PBEsol+DMFT at 600 K with a fixed double counting, paramagnetic run on CoNi (space group P-6m2) finished: gap in the paramagnetic DMFT spectral function = 0.0 eV, DMFT mass renormalization = 2.26, Sommerfeld coefficient γ per formula unit from DMFT = 37.6 mJ/(mol K²), largest equal-time local moment along one axis in DMFT = 1.66 Bohr magnetons, maximum persistent local magnetic moment along one axis in the paramagnetic state (DMFT) = 0.94 Bohr magnetons
r²SCAN run on Ca3GaN (space group Pm-3m) finished: modulus of rigidity = 40 GPa, Young's modulus = 96 GPa
r²SCAN+rVV10 run on AgCdGaTe3 (space group I-42d), (106) surface finished: specific surface energy = 0.42 J/m²
r²SCAN+DMFT at 600 K with a fixed double counting run on ZrTi2 (space group P6/mmm) finished: magnetic-ion share of the DMFT DOS at the gap edge where that share is smaller (0 if gapless or if a wide band sets the gap) = 0.00 %
r²SCAN run on D022 vanadium trialuminide finished: modulus of rigidity = 111 GPa, Young's modulus = 260 GPa
r²SCAN+U run on Sr4Cr3O9 (space group C2) finished: largest atomic magnetic moment = 2.32 Bohr magnetons, magnetic polarization J = 0.00 T, FM stabilisation energy against the most favourable competing order = -84 meV per magnetic atom
r²SCAN run on Pu3Al (space group Pm-3m) finished: theoretical band gap = 0.00 eV
r²SCANh run on Mg5Te4S (space group Immm) finished: volume per atom = 24.4 Å^3/atom
r²SCAN run on Dy3Co6Sn5 (space group Immm) finished: volume per atom = 18.5 Å^3/atom
r²SCAN run on SmYS2 (space group R-3m) finished: modulus of rigidity = 45.3 GPa, Young's modulus = 118 GPa
r²SCAN run on Ce6Mg23Si (space group Fm-3m) (remark: the magnetic order is undecided) finished: total magnetic moment per atom = 0.26 Bohr magnetons per atom
r²SCAN+DMFT at 600 K with a fixed double counting, paramagnetic run on V2SiC (space group P63/mmc) finished: gap in the paramagnetic DMFT spectral function = 0.0 eV, DMFT mass renormalization = 1.20, largest equal-time local moment along one axis in DMFT = 1.74 Bohr magnetons, maximum persistent local magnetic moment along one axis in the paramagnetic state (DMFT) = 0.10 Bohr magnetons
r²SCAN run on scheelite scandium vanadate finished: K_0 = 174 GPa; vs experimental value: ScVO4 (zircon, I41/amd): bulk modulus 178 GPa (300 K, high-pressure powder XRD)
r²SCAN+rVV10 run on NbW4 (space group C2/m) finished: K_0 = 295 GPa
r²SCAN run on Fe3Pd13 (space group Amm2) finished: modulus of rigidity = 60 GPa, Young's modulus = 163 GPa
HSE run on PbI2Cl2 (space group C2/c) finished: theoretical direct gap E_g^dir = 2.00 eV, theoretical band-gap energy (incl. SOC) = 1.79 eV
G0W0 with the Wannier-Mott model (from r²SCAN) run on rocksalt calcium polonide (remark: estimated for the indirect exciton, with the direct one at 3.04 eV, and with the binding by the Wannier-Mott model) finished: theoretical E_g^opt (G0W0+BSE) = 2.89 eV
r²SCAN run on Hf2Pt3Cu (space group P4mm) finished: total magnetic moment per atom = 0.00 Bohr magnetons per atom
GGA-PBEsol run on Mn4Al11 (space group P-1) (remark: the magnetic order is undecided) finished: total magnetic moment per atom = 0.00 Bohr magnetons per atom
HSE run on high-temperature clinoenstatite (magnesium metasilicate) (space group C2/c) finished: theoretical band gap = 6.62 eV; vs experimental value: MgSiO3 (enstatite, Pbca): band gap 8.8 eV (300 K, normal-incidence specular reflectance)
r²SCAN run on Sc3Ag4Al4 (space group Immm) finished: density ρ = 5.54 g/cm³, ΔE vs. competing phases = 36 meV/atom, cohesive energy = 3.79 eV atom⁻¹, D(E_F) = 0.51 per eV per atom
r²SCAN run on NiRh (space group P4/mmm) finished: density ρ = 10.77 g/cm³, ΔE vs. competing phases = 38 meV/atom, cohesive energy = 5.01 eV atom⁻¹, D(E_F) = 1.00 per eV per atom
r²SCAN run on Zr5Ge4 (space group Pnma) finished: modulus of rigidity = 74.7 GPa, Young's modulus = 188 GPa
r²SCAN run on ScMn6Sn6 (space group P6/mmm) finished: density ρ = 7.41 g/cm³, ΔE vs. competing phases = 3 meV/atom, D(E_F) = 0.54 per eV per atom